First-principles data

| Crystal | Symmetry | Functional | Volume [Å³ per atom] | observed |
|---|---|---|---|---|
| orthorhombic Na<sub>2</sub>NbAsO<sub>6</sub> | Ima2 | DFT (r2SCAN) | 13 | - |
| triclinic Ba<sub>23</sub>PbMo<sub>8</sub>O<sub>48</sub> | P1 | r²SCANh | 16 | - |
| hexagonal Cs<sub>3</sub>Y<sub>2</sub>I<sub>9</sub> | P6<sub>3</sub>/mmc | DFT (r2SCAN) | 48 | volume 46.51 Å³/atom (diffraction) |
| trigonal SrMg<sub>2</sub>As<sub>2</sub> | P-3m1 | DFT (r2SCAN) | 25 | - |